[r²SCAN+rVV10] orthorhombic perovskite BaTiO3(031) surface: γ_surf = 1.4 J/m2
[r2SCAN] HfMoN2 (No. 62): theoretical density = 11.61 g cm⁻³, E_compound − E_competing phases = 9 meV per atom, E_coh = 6.68 eV atom⁻¹, DOS at EF = 0.25 per eV per atom
[band alignment in G0W0 (on r²SCAN's bands)] BeGeN2(010) surface (No. 33): IP (G0W0) = 7.60 eV, electron affinity from one-shot GW = 2.05 eV
[r2SCAN] Heusler Ni2MnSn (Fm-3m): formation energy = -0.2 eV atom⁻¹ [experiment: formation enthalpy = -118.8 kJ/mol (298 K, direct reaction calorimetry)]
[an optimally tuned hybrid (PBE-based, with a spin-orbit correction)] SrCa2P2 (No. 164): calculated lowest direct band gap minus fundamental band gap from the optimally tuned hybrid = 0.41 eV
[r2SCAN] Cu2SiTeS2 (No. 36): theoretical density = 4.78 g cm⁻³, E_compound − E_competing phases = 46 meV per atom, E_coh = 3.81 eV atom⁻¹
[HSE06] Pb2GeS4 (No. 14): calculated bandgap energy = 2.8 eV [experiment: band gap = 2.29 eV (α, monoclinic)]
[the study of a defect in DD-RSH-CAM (with r²SCAN+rVV10's lattice and size correction)] Cd4Te6O13Cl6 (P-1), interstitial As: EC − ED (DD-RSH-CAM) = 2.71 eV, DD-RSH-CAM acceptor ionisation energy of the defect, measured from the valence band edge = 3.15 eV, deepest defect level from the nearest band edge (DD-RSH-CAM) = 2.71 eV
[r2SCAN] SmScSi (No. 139): elongation of the equilibrium crystal habit = 1, Wulff shape flatness = 1.34, percentage area of the main crystallographic form in the equilibrium habit = 45 %, mean specific surface energy of the Wulff polyhedron = 1.13 J/m2, ΔEf (5 nm particle) = -0.504 eV atom⁻¹, ECS sphericity = 0.91
[r2SCAN] HfMn3 (P3m1): mean formation energy of a set of vacancies = 2.07 eV
[r2SCAN] TbPt2In(10-12) surface (No. 194) (remark: on (10−12), O next to Tb, H to Pt and Tb): r2SCAN activation energy for dissociation of adsorbed H2O = 0.26 eV, r2SCAN transition-state energy for H2O dissociation = -0.763 eV
[G0W0 with spin-orbit coupling] CaSnTeO6 (P312): calculated bandgap energy = 5.5 eV
[r2SCAN] MnCo2Al8 (Cmmm): K0 = 94 GPa
[r²SCAN+D4] Nd4C2O (No. 166): interlayer sliding barrier = 1.70 meV/Å^2, energy barrier for interlayer sliding at the more resistant gap if two exist = 1.70 meV/Å^2
[r2SCAN] SrAg9Ga2 (No. 141), F interstitial defect (F_i): interstitial fluorine binding energy = 3.21 eV, excess volume of the cell with one added F atom over the pristine cell = 11.5 Å^3, change in the cell's net magnetic moment due to a single fluorine interstitial = 0.00 μB
[r²SCAN0] ordered Sr0.25Ca0.75O (No. 221): calculated Eg^dir = 6.11 eV, theoretical density = 3.88 g cm⁻³, E_compound − E_competing phases = 45 meV per atom